Q: What does PET-OMAD-S (machine-learned potential) give for In2B2PAs3 in Cm, monoclinic ((010) in-plane biaxial strain of +1.5%)?
A: The mean atomic volume is 19.7 A^3/atom.

Q: What does DFT-r2SCAN give for La3CuPbSe7 in P63?
A: The mean atomic volume is 27.0 A^3/atom.

Q: What does DFT-PBEsol give for Ru2PtAl3 in P4/mmm, tetragonal (under an applied pressure of 10 GPa)?
A: The mean atomic volume is 12.9 A^3/atom.

Task: estimate the SevenNet-l3i5 (machine-learned potential) result for CsMg2Hg2As3 in Pmmm, orthorhombic.
Answer: mean atomic volume 28.2 A^3/atom

Q: What does SevenNet-0 (machine-learned potential) give for MnNi6Ga in P4/mmm, tetragonal?
A: The mean atomic volume is 11.3 A^3/atom.

Q: What does mBEEF give for InAs (indium(III) arsenide) in P-6m2, hexagonal?
A: The mean atomic volume is 21.8 A^3/atom.
When InAs (F-43m) is measured, the volume is 27.79 Å³/atom (diffraction).

Task: estimate the DFT-HSE06 result for HgZn4Se2Te3 in R3m, rhombohedral.
Answer: mean atomic volume 27.8 A^3/atom

Task: estimate the PET-MAD-S 1.6 (machine-learned potential) result for In3Ga2N2Sb3 in C2, monoclinic.
Answer: mean atomic volume 23.3 A^3/atom

Task: estimate the BLYP result for Cd3SbI3 in Pm, monoclinic.
Answer: mean atomic volume 46.9 A^3/atom

Task: estimate the DFT-PBEsol result for CuGeO3 (copper germanate) in P2_1/c, monoclinic ((001) in-plane biaxial strain of +1.5%).
Answer: mean atomic volume 10.5 A^3/atom
Experiment gives unstrained CuGeO3 (Pmma) a volume of 11.98 Å³/atom (diffraction).

Q: What does OFR2 give for C3Si in Imm2?
A: The mean atomic volume is 9.2 A^3/atom.

Q: What does MEAM (force field) give for Pt3Cu2 in R-3m, rhombohedral (under an applied pressure of 20 GPa)?
A: The mean atomic volume is 13.0 A^3/atom.

Task: estimate the DFT-HSE06 result for Ruddlesden–Popper Sr3Ti2O7.
Answer: mean atomic volume 12.8 A^3/atom
In the lab, Sr3Ti2O7 (I4/mmm) shows a volume of 12.92 Å³/atom (diffraction).

Q: What does DFT-PBEsol give for Sn3Si4Ge7 in R3m (R3m order with 14% unlike pairs)?
A: The mean atomic volume is 24.2 A^3/atom.

Q: What does SOGGA give for HgS (mercuric sulfide) in R3m, rhombohedral?
A: The mean atomic volume is 25.2 A^3/atom.
Measurements on HgS (F-43m) find a volume of 25.05 Å³/atom (diffraction).

Task: estimate the DFT-PBEsol result for Rb2GeClBr5 in I4mm, tetragonal ((001) in-plane biaxial strain of +2.4%).
Answer: mean atomic volume 31.5 A^3/atom

Q: What does DFT-PBEsol give for SrO6Br2 in C2/c?
A: The mean atomic volume is 16.1 A^3/atom.

Task: estimate the DFT-r2SCAN result for Pt3Ni in P4/mmm.
Answer: mean atomic volume 14.3 A^3/atom

Q: What does DFT-r2SCAN give for CdSnCl6 in R-3?
A: The mean atomic volume is 25.0 A^3/atom.

Q: What does r²SCAN+SOC give for Sc2Zr2Se3S3 in Pm, monoclinic?
A: The mean atomic volume is 23.2 A^3/atom.

Task: estimate the mBEEF result for MgBe3S3Se in Pmm2, orthorhombic.
Answer: mean atomic volume 16.9 A^3/atom

Q: What does DFT-r2SCAN give for NaSnCl3 (sodium tin trichloride) in Pm, monoclinic?
A: The mean atomic volume is 32.6 A^3/atom.

Q: What does OFR2 give for MgLi2SiSe4 in I-42m, tetragonal?
A: The mean atomic volume is 22.9 A^3/atom.

Task: estimate the optPBE-vdW result for Mn2N (dimanganese nitride) in Pbcn, orthorhombic (↑↓↑↓ spin stacking of (100) planes).
Answer: mean atomic volume 9.2 A^3/atom

Q: What does TPSS give for CsCl-type strontium telluride in Pm-3m, cubic (under an applied pressure of 3 GPa)?
A: The mean atomic volume is 31.8 A^3/atom.

Task: estimate the DFT-PBEsol result for Cr3Fe5 in Cmmm, orthorhombic ((001) in-plane biaxial strain of -1%) (remark: doubtful).
Answer: mean atomic volume 10.4 A^3/atom

Task: estimate the r²SCAN+rVV10 result for CrP2Se6 in R3.
Answer: mean atomic volume 24.3 A^3/atom

Task: estimate the DFT-r2SCAN result for Au2CuIn in Fm-3m, cubic.
Answer: mean atomic volume 17.0 A^3/atom

Q: What does DFT (LDA) give for α-nitrogen in Pa-3, cubic?
A: The mean atomic volume is 16.8 A^3/atom.

Task: estimate the PET-OMAD-S (machine-learned potential) result for Li3MoO3F3 in R3, rhombohedral.
Answer: mean atomic volume 10.2 A^3/atom

Q: What does DFT-r2SCAN give for Ta2NbS4 in Pm, monoclinic?
A: The mean atomic volume is 19.3 A^3/atom.

Task: estimate the DFT-PBEsol result for Au3Cd4 in Immm, orthorhombic.
Answer: mean atomic volume 18.7 A^3/atom